compound & space group & system & functional & remark & highest phonon wavenumber at q = 0 (without LO–TO splitting) [cm⁻¹] & lab value \\
\hline
alpha-zirconium & P63/mmc, No. 194 & - & SevenNet-0 (machine-learned potential) & without LO-TO splitting & 100 & - \\
TiNbSi2 & R-3m, No. 166 & - & PBEsol & without LO-TO splitting & 404 & - \\
YbC6 & P63/mmc & -2.25% biaxial strain in the (0001) plane & PBEsol & without LO-TO splitting & 1626 & unstrained YbC6 (stage-1 graphite intercalation compound, P63/mmc): highest zone-centre phonon 1515 cm⁻¹ (300 K, micro-Raman) \\
Ge2SSe & - & 2D slab & CHGNet 0.3.0 (machine-learned potential) & doubtful: it relaxed to a cell whose proportions differ from the given one's by over 8%; without LO-TO splitting & 234 & - \\